First-principles data

Compound & Symmetry & Case & measured & Functional & Remark & Result \\
\hline
GaP & R-3m & -0.5% biaxial strain in the (11-20) plane & unstrained GaP (F-43m): volume 20.24 Å³/atom (diffraction) & r2SCAN & - & volume 20.2 Å³/atom \\
Cu3Au-type HfRh3 & - & pressurized to 5 GPa & - & PBE & - & DOS within ~0.2 eV of EF 0.827 states/eV per atom; mean Fermi speed 4.531 10⁵ m/s \\
WNi2Cu & Fm-3m & - & - & PET-OMat-S (machine-learned potential) & - & frequency of the lowest Γ-point optical mode (negative values denote imaginary frequencies) 166.1 1/cm \\
rock-salt silicon carbide & Fm-3m & - & - & PBEsol & doubtful: it includes the strain energy of another functional's geometry & energy relative to the P63mc (form 1) phase 656.3 meV/atom \\
La2FeAlO6 & P4/mmm & - & - & LDA & doubtful: it includes the strain energy of another functional's geometry & E_form -3.17 eV/atom \\
MoSeTe & - & 2D sheet & - & HSEsol & - & calculated energy band gap 1.89 eV \\
La2MnNiO6 & Fm-3m & - & - & PET-OMat-S (machine-learned potential) & - & volume 11.8 Å³/atom \\
Bi2ScIn3Sb2Te12 & - & 2D sheet, isotropic in-plane strain of +3% & - & RPBE & - & electron affinity 4.89 eV \\